Calculated properties

Q: What does r2SCAN+rVV10 give for the Br_Se defect (6-fold site) in Bi₃Se₄ (R-3m, No. 166) (1 in 16)?
A: The substitution energy is 0.3 eV.

Task: estimate the HSE result for the (10-10) surface of Ti3W3Al2 (R32) (4.1 Å film) (remark: doubtful: it includes the strain energy of another functional's geometry).
Answer: surface energy γ 2.3 J/m²

Q: What does SOGGA give for a (100)-oriented surface of CrB-type manganese monoboride (4.4 Å film)?
A: The electronic density of states near the Fermi level (within about 0.2 eV) is 0.803 states/eV per atom, the spin polarization near the Fermi level is -23.65 % and the largest local magnetic moment (spin contribution) is 2.941 μB.

Q: What does GGA-PBEsol give for Fe5Pt2Pd2Ni (P4mm)?
A: The electronic density of states near the Fermi level (within about 0.2 eV) is 0.678 states/eV per atom, the spin polarization near the Fermi level is -48.89 %, the arithmetic mean of the Voigt and Reuss shear moduli is 100.6 GPa, the Young's modulus (Voigt–Reuss–Hill average) is 260.8 GPa, the C11 is 411.9 GPa and the C12 is 75.72 GPa.

Task: estimate the r2SCAN+SOC result for a sheet of SnTiNb2S8 (C2) (1 layer) (remark: doubtful: it includes the strain energy of another functional's geometry).
Answer: E_form -1.0 eV/atom

Task: estimate the DD-PBE0 result for the P_Al[0] defect (site 1 of 2) in Al₂Ga₅P₇ (Cm, No. 8) (42-atom cell).
Answer: calculated largest energy gap near the Fermi level 0.966 eV and calculated gap between the highest occupied and lowest unoccupied levels 0.762 eV

Task: estimate the HSE result for the Va_In[0] defect in In₂SrN₂ (P6₃/mmc, No. 194) (40-atom cell, from the pure elements) (remark: doubtful: it includes the strain energy of another functional's geometry).
Answer: energy of formation 4.6 eV

Q: What does MACE-MPA-0 (machine-learned potential) give for CoCrMn₇ (Fmm2, No. 42)?
A: The arithmetic mean of the Voigt and Reuss shear moduli is 52.81 GPa, the Young's modulus (Voigt–Reuss–Hill average) is 135.9 GPa, the highest phonon frequency at q = 0 for the cell used in the calculation is 194.5 1/cm, the isotropic Poisson ratio (VRH) is 0.287, the longitudinal wave velocity of the polycrystalline aggregate is 4.650 km/s and the aggregate shear-wave velocity V_S is 2.541 km/s.

Q: What does r²SCAN give for a neutral U vacancy in UV2 (Fd-3m) (24-atom cell)?
A: The mean radial displacement of the defect's first coordination shell (positive outward) is -0.007 Å and the maximum displacement of a host atom from its unrelaxed position is 0.045 Å.

Q: What does MS2 give for lead metasilicate (Pm-3m, No. 221)?
A: The cell volume per atom is 10 A^3/atom.
Experiment gives PbSiO3 (P2/c) a volume of 14.93 Å³/atom (diffraction).

Task: estimate the HSE result for Cr₆ZrGe₆ (P6/mmm, No. 191).
Answer: electronic density of states near the Fermi level (within about 0.4 eV) 0.468 states/eV per atom

Task: estimate the LDA result for the Al_Si defect in 1T-silicon ditelluride (11.1% Al) (remark: doubtful).
Answer: electronic density of states near the Fermi level (within about 0.4 eV) 0.424 states/eV per atom

Task: estimate the LDA result for SnNaF₂Br (P2₁/m, No. 11).
Answer: directionally averaged hole effective mass (harmonic mean) 1.097 m₀

Task: estimate the GGA-PBEsol result for the Zn_Al defect (site 2 of 4) in Al₈NbHf₃ (Cm, No. 8) (1 in 24).
Answer: electronic density of states near the Fermi level (within about 0.4 eV) 0.386 states/eV per atom

Q: What does r2SCAN+SOC give for the As_S defect in alpha-tin monosulfide (Pnma, No. 62) (1 in 16) (remark: doubtful: it includes the strain energy of another functional's geometry)?
A: The substitution energy is 1.7 eV.

Task: estimate the r²SCAN result for a neutral Ga-on-Sb antisite (site 2 of 3) in Ga7P2As2Sb3 (Cm) (28-atom cell).
Answer: mean radial displacement of the defect's first coordination shell (positive outward) -0.144 Å and maximum displacement of a host atom from its unrelaxed position 0.186 Å

Task: estimate the r²SCAN result for the (001) surface of Ti3B3N (Cmcm) (4.5 Å film).
Answer: E_vac − E_F 3.8 eV

Task: estimate the LDA result for a (001)-oriented surface of Y₂GeSb (Cmcm, No. 63) (8.2 Å film).
Answer: E_vac − E_F 3.8 eV

Q: What does r²SCAN give for RhIrFeV (I-4m2, No. 119) (remark: doubtful)?
A: The electronic density of states near the Fermi level (within about 0.4 eV) is 0.752 states/eV per atom and the largest local magnetic moment (spin contribution) is 3.154 μB.

Task: estimate the rev-vdW-DF2 result for GaAl₃Se₂S₂ (Cm, No. 8).
Answer: cell volume per atom 24 A^3/atom

Task: estimate the r²SCAN result for Y2RuFe3 (P63/mmc).
Answer: magnetic moment 1.1 μB per atom

Task: estimate the HSE12s result for the Va_In[0] defect in AlInO₂ (R-3m, No. 166) (28-atom cell).
Answer: calculated gap between the highest occupied and lowest unoccupied levels 0.000 eV

Task: estimate the MS1 result for a (101)-oriented surface of AuNb₈ (I4/mmm, No. 139) (12.7 Å film) (remark: doubtful: it includes the strain energy of another functional's geometry).
Answer: surface energy γ 2.5 J/m²

Task: estimate the PBEsol+SOC result for a (001) film of PtCo₂ (about 11 Å thick).
Answer: magnetic moment 1.3 μB per atom

Task: estimate the r²SCAN result for Al₇Ag₅ (Cmmm, No. 65) (remark: doubtful: differences from other cells or methods may come from unequal k-meshes, smearings or other settings).
Answer: electronic density of states near the Fermi level (within about 0.4 eV) 0.299 states/eV per atom

Task: estimate the r2SCAN+SOC result for AlPt₃ (I4/mcm, No. 140).
Answer: electronic density of states near the Fermi level (within about 0.4 eV) 0.498 states/eV per atom

Task: estimate the HSE result for a (010)-oriented surface of Sn₄InSr (Immm, No. 71) (10.5 Å film).
Answer: E_vac − E_F 4.0 eV

Q: What does GGA-PBEsol give for Ni₂PdSi₄ (R-3m, No. 166) (remark: without LO-TO splitting)?
A: The ω_max(Γ) is 389 1/cm.

Q: What does MACE-MPA-0 (machine-learned potential) give for Al₄RhRu₃ (P4/mmm, No. 123)?
A: The E_form is -0.8 eV/atom.

Task: estimate the HSE result for a (11-20)-oriented surface of CuY₂As₂ (P6₃/mmc, No. 194) (6.1 Å film).
Answer: calculated E_g 0.0 eV

Task: estimate the r²SCAN result for the Mn_Hg defect in zinc-blende mercury selenide (1 in 16).
Answer: substitution energy -1.3 eV

Task: estimate the HSE12 result for AlFeGe (P4₂/mmc, No. 131).
Answer: electronic density of states near the Fermi level (within about 0.4 eV) 0.330 states/eV per atom, arithmetic mean of the Voigt and Reuss shear moduli 89.13 GPa, Young's modulus (Voigt–Reuss–Hill average) 226.5 GPa, C11 337.1 GPa, C12 42.00 GPa and C13 83.86 GPa